Computed values

At the r²SCAN0 level, La₂MgTiO₆ in P2₁/c shows a computed min. direct gap of 6.12 eV.

According to DD-r²SCANH with spin-orbit coupling, tetragonal TlS in I4/mcm (structure from r2SCAN with the rVV10 vdW correction) has a computed min. direct gap of 1.52 eV. Experimentally, TlS (TlS II, α-NaFeO2 type, R-3m) has an optical gap of 1.0 eV (298 K, high-pressure phase retained at ambient pressure, uncertainty 0.1 eV, optical absorption).

According to G₀W₀@PBE, Ba2YInTe5 in Cmc21 (on the r2SCAN+rVV10 structure) has a computed min. direct gap of 1.55 eV. Experiment gives Ba2YInTe5 (Cmc21) a band gap of 1.36 eV (powder, diffuse reflectance).

At the r²SCAN0 level, Na5Al3F14 in P4/mnc shows a computed min. direct gap of 10.65 eV.